DFT results

| compound | symmetry | system | theory | remark | result | experimental value |
|---|---|---|---|---|---|---|
| Y3PBi2 (10-10) | P-3m1 | t_film = 3.6 Å | PET-OMAD-S (machine-learned potential) | - | surface formation energy 1.20 J m-2 | - |
| AlBN2 | P-4m2 | (100) surface, 7.0 Å film | PBEsol | - | E_vac − E_CBM 3.43 eV | - |
| Mg4Pd2GaAl | P-6m2 | - | LDA | - | DOS within ~0.2 eV of EF 0.322 states/eV per atom | - |
| Pb5SSe2Te2 (010) | C2/m | t_film = 4.4 Å | HSEsol | - | computed lowest direct band-gap energy E_dir 1.905 eV | - |
| BaSbO3 | C2/m | - | PBEsol | doubtful | electron band mass 0.27 m_e | - |
| Sc4C2SbTe | P-6m2 | neutral Te vacancy, 32-atom cell, from the pure elements | r2SCAN | - | ΔEf 2.17 eV | - |
| AlB5P5As | Pm | neutral P vacancy (site 2 of 5), 24-atom cell, from the pure elements | HSE06 | doubtful: it includes the strain energy of another functional's geometry | ΔEf 5.09 eV | - |
| InGa4P2As3 | I-4m2 | Zn(Ga) center (next to 4 As), 1-in-20 replacement | HSE06 | - | computed widest DOS gap near the Fermi level EF 1.328 eV; computed electronic gap between occupied and empty levels 0.000 eV | - |
| NbW2Mo4 | I4mm | - | HSE06 | doubtful: it includes the strain energy of another functional's geometry | heat of formation -0.05 eV per atom | - |
| AgSbS2 | P2/c | (001) surface, 16.2 Å film | HSEsol | - | computed bandgap energy 1.45 eV | bulk AgSbS2 (miargyrite, monoclinic, Cc): band gap 1.72 eV (powder, diffuse reflectance spectroscopy) |
| MgTiTa | P4/nmm | Al(Mg) center, 25% Al-doped | r2SCAN | - | DOS within ~0.4 eV of EF 0.882 states/eV per atom | - |
| CsInBr3 | P-1 | - | LDA | - | average volume per atom 38.6 Å³ per atom | - |
| BSe | P-3m1 | sheet, 3 layers | HSEsol | - | computed lowest direct band-gap energy E_dir 3.854 eV; hole effective mass (harmonic mean over directions) 9.111 m_e | - |
| BaV2F6 (11-20) | P-31m | t_film = 5.5 Å | PBEsol+DMFT | not the ground state | maximum dynamically screened moment of a d shell in the paramagnetic state 2.959 μ_B; largest unscreened (instantaneous) d-shell local moment 2.994 μ_B | - |
| BaMgCu2 | P63/mmc | - | HSE12 | - | computed bandgap energy 0.00 eV | - |
| aluminum chloride | - | 2D form | HSE06 | - | ionization energy 8.92 eV | - |
| AgAl | P21/m | O(i)^{×} center, supercell of 32 atoms, under silver-rich conditions | PBEsol | - | ΔEf -2.85 eV | - |
| CdZn3Se4 | P-4m2 | P(Se) center (next to 4 Zn), 1-in-16 replacement | r2SCAN | - | length of lattice vector a 4.038 Å; c-axis lattice parameter 11.74 Å; ⟨dNN⟩ (dopant site, 4-fold coordination) 2.324 Å; change in average atomic volume -0.911 % | - |
| YTaN2 | R-3m | - | HSE06 | - | computed bandgap energy 0.00 eV | - |
| ZrSnO4 | I-4m2 | (100) surface, 7.9 Å film | HSE06 | - | surface formation energy 1.03 J m-2 | - |
| Sn6SiGe3 | R3m | - | PBEsol | - | excess enthalpy over a mechanical mixture of R3m Sn3Ge2 and R3m Sn3Si2 -0.638 meV per atom | - |
| double perovskite Ba2CdWO6 | - | Ga(Cd) center, 1-in-4 replacement | r2SCAN+D3(BJ) | - | total spin magnetic moment of the cell 1 μ_B; highest spin moment of any atom 0.169 μ_B | - |
| Mg2Zn3S4Se | I-4m2 | - | HSE06 | - | heat of formation -1.16 eV per atom | - |
| TiCrP | P-62m | - | PBEsol+DMFT | - | maximum dynamically screened moment of a d shell in the paramagnetic state 0.234 μ_B; largest unscreened (instantaneous) d-shell local moment 1.918 μ_B; effective mass enhancement 1.272 | - |